| Compound | Symmetry | System | Functional | Remark | Result | experiment |
|---|---|---|---|---|---|---|
| RbPCl6 | C2/m | - | DFT (PBEsol) | - | electron band mass 0.87 m_0 | - |
| BaMgSO | P21/m | on the lattice of BaMnSO | DFT (PBEsol) | - | mean nearest-neighbor separation 2.277 Å; mean bond length between the Mg site and its 2 nearest neighbours 1.932 Å | - |
| TiSi4C5 | I-4 | +3.6% biaxial strain in the (001) plane | r2SCAN meta-GGA | - | minimum optical phonon frequency ω_min at the Γ point (imaginary modes negative) 294.8 1/cm; direction-averaged optical dielectric constant 8.978; orientationally averaged refractive index in the long-wavelength limit 2.996; double refraction (ne − no) -0.065 | - |
| CaSrN12 | F222 | - | rev-vdW-DF2 | doubtful | hole effective mass mh* harmonically averaged over directions 6.349 m_0 | - |
| half-Heusler NiYSb | - | - | DFT-LDA | - | atomic volume 19.9 Å³ per atom | volume 20.96 Å³/atom (diffraction) |
| Zn2Sc | P6/mmm | - | r2SCAN meta-GGA | - | product of resistivity and electron mean free path in the ab plane 12.94 10⁻¹⁶ Ω m²; bulk resistivity × MFP, c direction 6.759 10⁻¹⁶ Ω m² | - |
| ZnPtBa | P63/mmc | -1% uniaxial strain along [11-20] | HSE06 hybrid DFT | - | atomic volume 26.3 Å³ per atom | - |
| PtRuGeSi | Pmc21 | - | DFT (PBEsol) | - | E_f -0.57 eV atom⁻¹ | - |